[PBEsol+D3] N [Cmcm], at 1.5 GPa: theoretical smallest direct gap = 6.808 eV; vs measured: N2 (Pa-3): optical gap = 8.5 eV (film, 6 K, VUV absorption)
[HSE06] Nb2WSi3C6 [P3m1, no. 156] (remark: doubtful: it includes the strain energy of another functional's geometry): energy of formation = 0.1 eV/atom
[r2SCAN] intermetallic Ti3Co2Cu3 [P-62m, no. 189]: volume = 13 Å³/atom
[HSE12] intermetallic ZrSc2Pt3Hg3 [Amm2, no. 38]: theoretical band gap = 0.0 eV
[LDA] indium chloride InCl3, two-dimensional structure, on the lattice of InBr3: mean electron mass = 0.72 m_e
[r2SCAN+D3(BJ)] C12H12N2S2 [P-1, no. 2], at 3 GPa: volume = 9 Å³/atom
[mBJ] molybdenum bismuth fluoride MoBiF6 [R-3, no. 148]: largest spin moment on one atom = 2.672 μB
[vdW-DF-cx] Fe2IrCo2NiGa2 [P-4m2, no. 115] (remark: doubtful: it includes the strain energy of another functional's geometry): energy of formation = -0.2 eV/atom
[r2SCAN-L] intermetallic Hf4CuAl [P4/mmm, no. 123]: density of states within about 0.2 eV of the Fermi level = 0.680 states/eV per atom
[rVV10] intermetallic FeCo4Pd [P6/mmm, no. 191] (remark: without LO-TO splitting): top optical phonon = 281 cm-1
[r2SCAN] intermetallic Ni3Al5 [C2/m, no. 12]: energy of formation = -0.4 eV/atom
[PET-OMAD-S (machine-learned potential)] barium lutetium sulfide Ba2Lu2S5 [Ima2, no. 46]: energy of formation = -1.9 eV/atom